NiAs-type magnesium telluride in P63/mmc, #194, +0.5% [1-100] uniaxial strain | DFT-LDA | calculated bandgap: 0.72 eV [experiment: unstrained MgTe (F-43m): band gap = 3.6 eV]
MoO3 in Cmcm, +1% uniaxial strain along [100] | GW (G0W0 from r2SCAN) | calculated bandgap: 0.67 eV [experiment: unstrained MoO3 (Pnma): optical gap = 3.05 eV]
Cu2CdSnSeTe3 in P1, #1 | HSE | calculated bandgap: 0.49 eV
C6H8N2 in P21/c, at 3 GPa | HSE06+D3(BJ) | calculated bandgap: 3.74 eV
rocksalt mercury sulfide | r²SCAN | calculated bandgap: 0.00 eV [experiment: HgS (red HgS, P3121): band gap = 2.1 eV]
BiNbO4 in Cmc21 | r²SCAN | calculated bandgap: 2.72 eV [experiment: BiNbO4 (Pnna): band gap = 3.08 eV (powder, diffuse reflectance)]
Ho2CN2O2 in P-3m1, #164, at 10 gigapascals | HSE (remark: doubtful: the cells may be in different spin or electronic states, so their differences needn't come from the stated change) | calculated bandgap: 5.03 eV
scandium dioxide in P42/mnm, #136 | HSE | calculated bandgap: 0.00 eV
Rb2SrSn2Se4 in C2/m | HSE | calculated bandgap: 1.17 eV
CsSr2BiO5 in Immm, on the lattice of RbSr2BiO5 | LAK | calculated bandgap: 1.72 eV
LuScNb2Si2 in P21/m, #11 | HSE03 | calculated bandgap: 0.00 eV
LiSr2AgP2 in P-6m2 | DSH | calculated bandgap: 1.29 eV